Calculated properties

formula & symmetry & case & functional & remark & magnetization M [μ_B/atom] & measured \\
\hline
CaMnSi2O6 & R-3 & -1% uniaxial strain along [11-20] & r²SCAN & - & 0.50 & - \\
ZrVNi$_{2}$Ge$_{4}$ & No. 99 & - & LDA & - & 0.00 & - \\
Ni5Al & Cmmm & -4.5% uniaxial strain along [001] & r²SCAN & - & 0.34 & - \\
Co$_{3}$Pt$_{6}$Ni$_{2}$Pd & No. 2 & - & vdW-DF-cx & - & 0.76 & - \\
Nb$_{2}$Fe & No. 164 & on the lattice of Nb2Ru & MS2 & - & 0.28 & - \\
Ce$_{2}$O$_{2}$Te (cerium oxytelluride) & No. 164 & - & HSE06 & - & 0.40 & - \\
Mn$_{2}$Ge & No. 194 & - & r2SCAN+rVV10 & - & 2.11 & - \\
PtNi$_{3}$O$_{6}$ & No. 146 & +3% biaxial strain in the (0001) plane, other dimensions held & r²SCAN & - & 0.00 & - \\
Heusler TaCo$_{2}$Al & - & - & SCAN & - & 0.50 & saturation moment per atom 0.375 μB (L2_1) \\
CdNiC$_{2}$O$_{6}$ & No. 148 & - & vdW-DF-cx & - & 0.20 & - \\
WVS2Te2 & P3m1, no. 156 & using the NbWS2Te2 cell parameters & BEEF-vdW & - & 0.14 & - \\
CrFeCoGa & No. 216 & on the lattice of CrFeCoSi & PBEsol & doubtful & 0.48 & unstrained CrFeCoGa (cubic quaternary Heusler, LiMgPdSn type, F-43m): saturation moment per atom 0.5175 μB (8 K, magnetisation isotherm) \\
ZnMnSn & No. 129 & on the lattice of MgMnSn & TM & - & 1.19 & - \\
Cr$_{2}$FeIr$_{9}$ & No. 164 & - & LDA & - & 0.33 & - \\
MnNiPdSe6 & P312 & - & MGGAC & not the ground state & 0.37 & - \\
TiIrCoAl & F-43m & at 16 GPa & r2SCAN+rVV10 & - & 0.25 & - \\
Rb$_{2}$VCl$_{3}$F & No. 71 & +2.4% uniaxial strain along [001] & r²SCAN & not the ground state & 0.43 & - \\
PbCr$_{2}$I$_{6}$ & No. 12 & - & rVV10 & - & 0.89 & - \\
VMn$_{2}$Al & No. 225 & - & BLYP & doubtful & 0.52 & saturation moment per atom 0.455 μB (L2_1) \\
Fe3PdC & Pm-3m & - & r²SCAN & - & 1.75 & - \\
NiCoO$_{2}$ & No. 166 & on the lattice of PtCoO2 & r²SCAN & - & 0.25 & - \\
Cu$_{2}$NiPbO$_{4}$ & No. 10 & on the lattice of Cu2NiSnO4 & HSE06 & - & 0.25 & - \\
χ-WCo$_{3}$ & - & -3% uniaxial strain along [0001] & PBEsol & - & 0.12 & - \\
ZrCo$_{2}$As$_{2}$ & No. 139 & - & LDA & - & 0.24 & - \\